Crystal & Space group & observed & Method & Maximum spin magnetic moment on a single atom [μ_B] \\
\hline
Ta$_5$Fe$_4$Sn$_4$ & #87 & - & PBE & 2.310 \\
NiTa$_2$O$_6$ (nickel tantalate) & #136 & ordered moment = 1.93 μB (tri-rutile, for Ni, 2 K, neutron powder diffraction) & PBE+U & 1.800 \\